[GGA-PBEsol] ordered Cd₀.₂₅Zn₀.₇₅Te (P4̄m2), biaxial ε∥ = -0.8%, (001) plane (remark: without LO-TO splitting): maximum zone-center phonon frequency (no LO-TO splitting) = 195 cm-1
[PET-OMAD-S (machine-learned potential)] Zr2WN (P63/mmc) (remark: without LO-TO splitting): maximum zone-center phonon frequency (no LO-TO splitting) = 552 cm-1
[GGA-PBEsol] Cd6 S5 Se1 (P3m1) (remark: without LO-TO splitting): maximum zone-center phonon frequency (no LO-TO splitting) = 293 cm-1
[GGA-PBEsol] La1 O8 Ta2 Y1 (P2), biaxial ε∥ = +1.2%, (001) plane (remark: without LO-TO splitting): maximum zone-center phonon frequency (no LO-TO splitting) = 779 cm-1
[LDA] Be4 O1 Se3 (P4̄3m), +2% [110] uniaxial strain, lateral dimensions fixed (remark: without LO-TO splitting): maximum zone-center phonon frequency (no LO-TO splitting) = 650 cm-1
[GGA-PBEsol] Al1 As3 Ga1 In1 (C222₁) (remark: without LO-TO splitting): maximum zone-center phonon frequency (no LO-TO splitting) = 355 cm-1
[GGA-PBEsol] silica (SiO₂) (Ibam), biaxial ε∥ = -2.4%, (010) plane (remark: without LO-TO splitting): maximum zone-center phonon frequency (no LO-TO splitting) = 1210 cm-1 [observed: unstrained SiO2 (P42/mnm): highest zone-centre phonon = 966.2 cm⁻¹ (Raman)]
[rVV10] ordered Mg₀.₂₅Cd₀.₂₅Zn₀.₅O (Pmm2) (remark: without LO-TO splitting): maximum zone-center phonon frequency (no LO-TO splitting) = 535 cm-1
[PET-OMat-S (machine-learned potential)] Cd1 Cu2 Se4 Si1 (Pmn2₁), +2% [100] uniaxial strain, lateral dimensions fixed (remark: without LO-TO splitting): maximum zone-center phonon frequency (no LO-TO splitting) = 383 cm-1
[rVV10] Ge3SeS5 (P3m1) (remark: without LO-TO splitting): maximum zone-center phonon frequency (no LO-TO splitting) = 369 cm-1
[GGA-PBEsol] stannite-type Cu₂HgSnTe₄, applied [110]–[001] shear of +2.25% (remark: without LO-TO splitting): maximum zone-center phonon frequency (no LO-TO splitting) = 185 cm-1
[GGA-PBEsol] As1 Ca2 Rh3 (R3̄m), biaxially strained by +1% in the (0001) plane, cell otherwise fixed (remark: without LO-TO splitting): maximum zone-center phonon frequency (no LO-TO splitting) = 262 cm-1